- GaSbO4 in P-421m: r²SCAN shear modulus 111 GPa, Young's modulus 284 GPa
- HfTe in P-6m2, (10-11) surface: r²SCAN surface energy 1.06 J/m2
- beryllium tungstate in #215: r²SCAN+U density 6.81 g/cm³, energy above competing phases 177 meV/atom
- Ge4SiO4TeSe5 in C2: r²SCAN shear modulus 10 GPa, Young's modulus 24 GPa
- Sc5C2S3 in R-3m: r²SCAN energy of formation -1.67 eV/atom
- AlZnCdHgCuTe₅ in #1: HSE06 calculated band gap 1.53 eV
- W₃TiP₄ in #187: r²SCAN, with independent particles film's extinction coefficient k at 365 nm 2.12, film's refractive index n at 365 nm 3.27
- ZnMgS₂ in #115, temperature: 300, grain: 20: r²SCAN+rVV10 lattice thermal conductivity in its best direction at 300 K by the Boltzmann equation in r2SCAN 19.21 W/(m K), mean lattice thermal conductivity with one isotope of each element at 300 K by the Boltzmann equation in r2SCAN 18.87 W/(m K), share of the heat-carrying phonons' scattering that is by four-phonon collisions at 300 K by the Boltzmann equation in r2SCAN 10.0 %, free path beyond which half of the heat is carried at 300 K by the Boltzmann equation in r2SCAN 107.1 nm, lattice thermal conductivity along a at 300 K by the Boltzmann equation in r2SCAN 19.21 W/(m K), lattice thermal conductivity along b at 300 K by the Boltzmann equation in r2SCAN 19.21 W/(m K)
- Sn₁₁Ti₃O₇ in #4: r²SCAN shear modulus 35 GPa, Young's modulus 86 GPa
- LaMg2TaN4 in I-42m: r²SCAN density 6.31 g/cm³, energy above competing phases 40 meV/atom, cohesive energy 5.64 eV/atom
- Cd₄SeS₃ in #215: r²SCAN+rVV10 bulk modulus 61 GPa
- Be2ZnAs2 in P-421m: r²SCANh volume 15.7 Å³/atom
- Mo₂NbHg₂CsTe₂Se₄ in #8: r²SCAN+rVV10 volume 25.3 Å³/atom
- Cu₇LaO₁₂ in #204: r²SCAN+U calculated least direct gap 0.78 eV, calculated band gap with spin-orbit coupling 0.60 eV
- InLi₃P₂ in #137: HSE06 calculated least direct gap 1.83 eV, calculated band gap with spin-orbit coupling 1.81 eV, density 3.06 g/cm³, energy above competing phases -47 meV/atom; vs measured: InLi3P2 (I41/acd): band gap 1.99 eV (powder, UV-Vis reflectance)
- MoTa₂O₆ in #136: r²SCAN net moment 0.33 μB/atom